WIrCoCu in F-43m, at 2 GPa by r2SCAN → net moment 0.30 μB/atom
orthorhombic CuIn₂Ni₂Pd in #65 by PET-OMat-S (machine-learned potential) → bulk modulus 104 GPa
orthorhombic aluminum niobate in #18, +0.5% biaxial strain in the (100) plane by optPBE-vdW → volume 10.5 Å³/atom
monoclinic ordered Hf₀.₅Zr₀.₅Ta₂MoC₃ in #6, +1.5% biaxial strain in the (010) plane by PBEsol → volume 12.5 Å³/atom
hexagonal lithium niobite in #194 by HSE06 → calculated smallest direct gap 2.466 eV, hole mass (harmonic mean over directions) 0.627 m_e
rhombohedral Ni₇W₆ in #166, +1% biaxial strain in the (0001) plane by r2SCAN → lattice constant a 4.771 Å, lattice constant c 25.50 Å, density 15.00 g/cm³, mean distance to the nearest neighbour 2.475 Å, shortest distance from Ni to its first shell of neighbours 2.369 Å, longest distance from Ni to its first shell of neighbours 2.879 Å
rhombohedral In₂Ta₃ in #166, at 2 GPa by HSE06 → density of states within about 0.2 eV of the Fermi level 0.419 states/eV per atom
orthorhombic Ba₂Ni₃O₅ in #65 by PET-OMat-S (machine-learned potential) (remark: doubtful: it relaxed to a cell whose proportions differ from the given one's by over 8%) → lowest optical phonon at the zone centre (negative if imaginary) 27.12 cm⁻¹
orthorhombic BiInPb₂S₅ in #36 by PBEsol → hole mass (harmonic mean over directions) 0.446 m_e
cubic neon in #229 by rSCAN (remark: doubtful) → hole mass (harmonic mean over directions) 5.758 m_e
tetragonal Cu₂GdO₄ in #88 by HSE06 → net moment 1.14 μB/atom
tetragonal Ag₂BeGeO₄ in #82 by PBEsol → mean electron mass 0.28 m_e
rhombohedral CaCu₄In₂Sn in #166 by PET-OMat-S (machine-learned potential) → shear modulus (Hill average) 10.53 GPa, Young's modulus (Hill average) 29.65 GPa, elastic constant C11 106.0 GPa, elastic constant C12 65.23 GPa, elastic constant C13 29.26 GPa, elastic constant C33 60.89 GPa
rhombohedral barium stannate in #148, at 5 GPa by DD-RSH-CAM → calculated band gap 5.95 eV; vs measured: BaSnO3 (perovskite, Pm-3m) at ambient pressure: band gap 3.1 eV
orthorhombic CuMoRuW in #25, at 5 GPa by PET-MAD-S 1.6 (machine-learned potential) → volume 13.9 Å³/atom
trigonal Ge₂SbScTe₅ in #156, at 1 GPa by evGW0@r2SCAN (remark: doubtful) → calculated smallest direct gap 0.536 eV
orthorhombic Se₅V₂ in #59 by HISS → calculated band gap 1.22 eV
GdF3 in P63/m by PET-OMat-S+D3(BJ) (machine-learned potential) → bulk modulus 62 GPa
trigonal MoN₄Ru₂Ti in #164, at 3 GPa by r2SCAN → change in volume -0.995 %
monoclinic silica in #9, -0.75% biaxial strain in the (001) plane by PBEsol → volume 15.3 Å³/atom; vs measured: unstrained SiO2 (Cc): volume 14.74 Å³/atom (diffraction)
rhombohedral Sn₂Te₃ in #166, +1.5% biaxial strain in the (0001) plane by optB88-vdW → density of states within about 0.2 eV of the Fermi level 0.531 states/eV per atom
tetragonal CFN in #107 by rVV10 (remark: doubtful) → hole mass (harmonic mean over directions) 3.694 m_e
CoSi2 in I4/mcm by GFN1-xTB (tight binding) → volume 13.1 Å³/atom; vs measured: CoSi2 (Fm-3m): volume 12.87 Å³/atom (diffraction)
rhombohedral Co₉HfZr₂ in #166, +2% biaxial strain in the (0001) plane, other dimensions held by PBEsol → density of states within about 0.4 eV of the Fermi level 1.593 states/eV per atom, energy relative to the unstrained cell 16.31 meV/atom, mean in-plane stress, positive in tension 9.770 GPa
monoclinic Ca₂PtRhSi₂ in #11, +1.5% biaxial strain in the (001) plane, other dimensions held by rSCAN → calculated band gap 0.00 eV
trigonal Mo₃Nb₄Ni₂ in #164 by HSE06 → density of states within about 0.2 eV of the Fermi level 0.825 states/eV per atom
rhombohedral As₄Ga₇PSb₂ in #160 by PBEsol → shear modulus (Hill average) 37.75 GPa, Young's modulus (Hill average) 94.58 GPa, elastic constant C11 118.6 GPa, elastic constant C12 39.80 GPa, elastic constant C13 31.62 GPa, elastic constant C33 130.9 GPa
HgF in I4/mmm by HSE06+D3 → volume 19.2 Å³/atom; vs measured: volume 18.25 Å³/atom (diffraction)
chalcopyrite ZnSiP2 in I-42d, +1.6% biaxial strain in the (001) plane, other dimensions held by LDA → mean electron mass 0.37 m_e; vs measured: unstrained ZnSiP2 (I-42d): electron mass 0.11 m_e (300 K, Hall effect)
TaCu in Pm-3m by PBEsol (remark: doubtful) → mean Fermi velocity 3.536 10⁵ m/s
tetragonal Ag₂CuSe₄Si in #121 by vdW-DF-cx → volume 23.0 Å³/atom
orthorhombic Al₆Co₈InSi in #69, spins ferromagnetic by PBEsol → net moment 0.08 μB/atom